| formula | symmetry | system | experiment | functional | result |
|---|---|---|---|---|---|
| C36H32O4 | No. 2 | at 3 GPa | - | PBEsol0 | calculated smallest direct gap 4.819 eV |
| corundum-type Mg4Ta2O9 | P-3c1 | - | - | TPSSh | calculated smallest direct gap 5.372 eV |
| BaIn2O4 | I4/mmm | on the lattice of SrIn2O4 | unstrained BaIn2O4 (monoclinic, P21/c): band gap = 2.8 eV (powder, diffuse reflectance) | TASK | calculated smallest direct gap 2.110 eV |
| Ag3LaGa2O6 | No. 12 | -1% uniaxial strain along [100] | - | r²SCANh+SOC | calculated smallest direct gap 2.143 eV |
| C16H10ZnN4O2 | No. 2 | - | - | LDA | calculated smallest direct gap 2.507 eV |
| MgCd6Te7 | No. 160 | - | - | B1WC | calculated smallest direct gap 1.571 eV |
| Sc3GaAl2N6 | No. 8 | +0.8% uniaxial strain along [001] | - | r²SCAN | calculated smallest direct gap 3.210 eV |
| PbH3Br | Cmc21 | - | - | LDA | calculated smallest direct gap 2.602 eV |
| HfV2WO10 | No. 75 | at 10 GPa | - | GGA-PBEsol | calculated smallest direct gap 1.078 eV |
| MgHgZn2O4 | No. 121 | - | - | HSE | calculated smallest direct gap 1.776 eV; hole mass (harmonic mean over directions) 1.130 m_e |
| Ba2BiTaO6 | No. 25 | -1% uniaxial strain along [010] | Ba2BiTaO6 (R-3): band gap = 3.2 eV (film, 40 nm, optical absorption) | HSE06@PBE | calculated smallest direct gap 3.363 eV |
| AcLaTl2Te3Se | No. 12 | +0.5% biaxial strain in the (001) plane | - | HSE | calculated smallest direct gap 2.052 eV; hole mass (harmonic mean over directions) 0.287 m_e; energy relative to the unstrained cell 0.287 meV/atom; mean in-plane stress, positive in tension 0.241 GPa |
| CdGa4P4Se | R3m | - | - | HSE | calculated smallest direct gap 2.176 eV |
| hafnium trisulphide (HfS3) | No. 63 | - | HfS3 (monoclinic ZrSe3-type, P21/m): smallest direct gap = 2.3 eV (nanostructure, UV-vis-NIR absorption) | HLE17 | calculated smallest direct gap 1.507 eV |
| InGa2TeSe2 | - | free-standing 2D crystal, +1% uniaxial strain in its plane, at right angles to a shortest lattice vector | - | HSE06@PBE | calculated smallest direct gap 1.824 eV |
| Rn | No. 229 | at 1.5 GPa | - | LAK | calculated smallest direct gap 5.009 eV |